DFT results

formula & symmetry & system & theory & result & experiment \\
\hline
Ba2IrO4 & I4/mmm & In substituting for Ir, 1 in 5 & PBEsol & energy of substitution -2.8 eV & - \\
M'-yttrium orthotantalate & - & substitutional lead on the tantalum site, on 1 of 4 sublattice sites & PBEsol0 & computed largest E$_g$ near the Fermi energy 3.670 eV; total magnetic moment per cell 1 μB; highest spin moment of any atom 0.335 μB & YTaO4 (P2/c): optical gap 5.1 eV (at an unstated temperature, from absorption and luminescence, on a powder) \\
In$_5$Sc$_4$Ti(110) slab & P4/mmm, no. 123 & film 8.8 angstroms in thickness & r2SCAN+rVV10 & net spin moment 0.0 μB/atom & - \\
ditellurium bromide (Te$_2$Br) & Pnma, no. 62 & substitutional iodine on the tellurium site (site 1 of 4), on 1 of 32 sublattice sites & r2SCAN+D3(BJ) & cell length b 4.033 Å; unit-cell parameter c 13.14 Å; volumetric strain based on volume per atom 0.548 % & - \\
dimagnesium tricarbide (Mg$_2$C$_3$) & Pnnm, no. 58 & - & HSE06 & computed largest E$_g$ near the Fermi energy 2.456 eV; computed E$_{LUMO}$ − E$_{HOMO}$ 2.456 eV & - \\
Al$_8$Ir$_2$V(001) slab & Immm, no. 71 & film 5.5 angstroms in thickness & HSE06 & computed E$_{gap}$ 0.0 eV & - \\
L12 TiPt3 & Pm-3m & Zr substituting for Ti, 1 in 8 & PBEsol & energy of substitution -0.6 eV & - \\
Pt7Sn3 & C2/m & - & r2SCAN & E$_{form}$ -0.4 eV/atom & - \\